DFT results

Task: estimate the hybrid DFT (HSE06) result for PbSnSSe (#160).
Answer: calculated smallest valence-to-conduction band gap at the same k-point 0.303 eV

Q: What does M06 give for BePb3S4 (#121)?
A: The calculated smallest valence-to-conduction band gap at the same k-point is 1.315 eV.

As measured, K2ThCu2S4 (C2/m) at ambient pressure has an optical gap of 2.17 eV (at an unstated temperature, by optical spectroscopy).
Task: estimate the HISS result for K2ThCu2S4 (#12) (P = 6 GPa).
Answer: calculated smallest valence-to-conduction band gap at the same k-point 2.121 eV

Task: estimate the MGGAC result for Ca4TaNbN6 (C2).
Answer: calculated smallest valence-to-conduction band gap at the same k-point 2.220 eV

Q: What does hybrid DFT (HSE06) give for KGeAs (P63mc)?
A: The calculated smallest valence-to-conduction band gap at the same k-point is 0.900 eV.

Task: estimate the SCAN result for ordered Ge0.6Si0.4 (#166) (+3% biaxial strain parallel to (0001)).
Answer: calculated smallest valence-to-conduction band gap at the same k-point 0.328 eV

Q: What does GW (G0W0 from HSE06) give for CsHBrI (#6)?
A: The calculated smallest valence-to-conduction band gap at the same k-point is 6.458 eV.

Q: What does hybrid DFT (HSE06) give for SrMg5Te6 (#12)?
A: The calculated smallest valence-to-conduction band gap at the same k-point is 2.048 eV.

Task: estimate the MGGAC result for YAgO2 (P63/mmc) (at 4 GPa).
Answer: calculated smallest valence-to-conduction band gap at the same k-point 3.423 eV

Q: What does rSCAN give for ordered Rb0.5K0.5CdAs (#99)?
A: The calculated smallest valence-to-conduction band gap at the same k-point is 0.572 eV.

When BeTe (F-43m) is measured, the smallest direct gap is 4.2 eV.
Task: estimate the B3PW91 result for BeTe (#164).
Answer: calculated smallest valence-to-conduction band gap at the same k-point 3.789 eV

Q: What does r²SCAN+D3(BJ) give for ordered In0.125Ga0.875Se0.75S0.25 (#156) (uniaxial strain ε = -1% along [11-20])?
A: The calculated smallest valence-to-conduction band gap at the same k-point is 1.474 eV.

Q: What does r²SCAN+D3(BJ) give for Ba3Ga2WO9 (#164) (at the lattice parameters of Ba3In2WO9)?
A: The calculated smallest valence-to-conduction band gap at the same k-point is 2.916 eV.

Task: estimate the DFT (PBEsol) result for Cs2KCl3 (#164) (at the lattice parameters of Cs2KBr3).
Answer: calculated smallest valence-to-conduction band gap at the same k-point 4.563 eV

Q: What does DFT (PBEsol) give for Ba4BiTe2I (#139)?
A: The calculated smallest valence-to-conduction band gap at the same k-point is 0.428 eV.

Task: estimate the hybrid DFT (HSE06) result for In2GaAlSb4 (R3m).
Answer: calculated smallest valence-to-conduction band gap at the same k-point 0.427 eV and m_h* (harmonic average over directions) 0.084 m₀